crystal	symmetry	case	functional	remark	result	measured
hexagonal OZr$_3$	P6$_3$22	(10$\bar{1}$0) biaxial strain, ε = +1.5%	MACE-MPA-0 (machine-learned potential)	-	strain energy 5.543 meV per atom; mean biaxial stress (tension positive) 3.190 GPa	-
cubic ordered Ba$_{0.5}$Sr$_{0.5}$HfO$_3$	Fm$\bar{3}$m	-	HSEsol	-	calculated lowest direct band-gap energy E$_{dir}$ 5.017 eV	-
tetragonal ordered K$_{0.5}$Na$_{1.5}$Ga$_3$	I4mm	P = 4.5 GPa	DFT (r2SCAN)	-	cell volume per atom 21.6 Å3/atom	-
Mg3Pb3Zn2S8	C2/m	-	DFT (r2SCAN)	-	calculated lowest direct band-gap energy E$_{dir}$ 1.776 eV	-
tetragonal I$_6$PbRb$_2$Sn	P4/mmm	-	DFT (PBEsol)	-	enthalpy of formation -1.09 eV per atom	-
trigonal ordered W$_{0.75}$Mo$_{0.25}$SSe	P3m1	+2.4% strain along the [1$\bar{1}$00] axis, no transverse cell relaxation	GFN1-xTB (tight binding)	doubtful	directionally averaged hole effective mass (harmonic mean) 1.245 m0	-
trigonal GePb	P$\bar{3}$m1	-	DFT (PBEsol)	-	N(E) within ~0.2 eV of E$_F$ 0.168 states/eV per atom	-
hexagonal S$_2$W	P6$_3$/mmc	-	GFN1-xTB (tight binding)	-	cell volume per atom 17.1 Å3/atom	volume = 17.68 Å³/atom (diffraction)
B20 CoSi	P213	-4.5% biaxial strain in the (001) plane	PET-OMat-S+D3(BJ) (machine-learned potential)	-	lowest zone-center optical phonon frequency (negative if imaginary) 195.6 1/cm	-
orthorhombic CoFeNi$_2$	Pmm2	(010) biaxial strain, ε = +2.4%	MEAM (force field)	-	strain energy 11.06 meV per atom; mean biaxial stress (tension positive) 6.291 GPa	-
SnWO5	I4mm	-	DFT (PBEsol)	doubtful	directionally averaged hole effective mass (harmonic mean) 1.545 m0	-
orthorhombic HfVW	Imma	-	PET-OMat-S (machine-learned potential)	-	bulk modulus B$_0$ 171 GPa	-
ITl	-	two-dimensional crystal	HSE06@PBE	-	CBM depth below vacuum 2.47 eV	-
rhombohedral Pb$_4$Se$_7$Sn$_3$	R3m	-	DFT-LDA	-	cell volume per atom 26.7 Å3/atom	-
orthorhombic CCrSbV$_2$	Cmcm	-	DFT (PBE)	-	maximum atom-resolved spin moment 1.490 μ_B	-
CuAu-ordered GaInP2	P-4m2	-	DFT (PBE)	-	crystal density 4.346 g/cc; average nearest-neighbor distance 2.450 Å; cell length a 4.041 Å; c lattice constant 5.767 Å; average distance from the In site to its 4 nearest neighbors 2.554 Å	-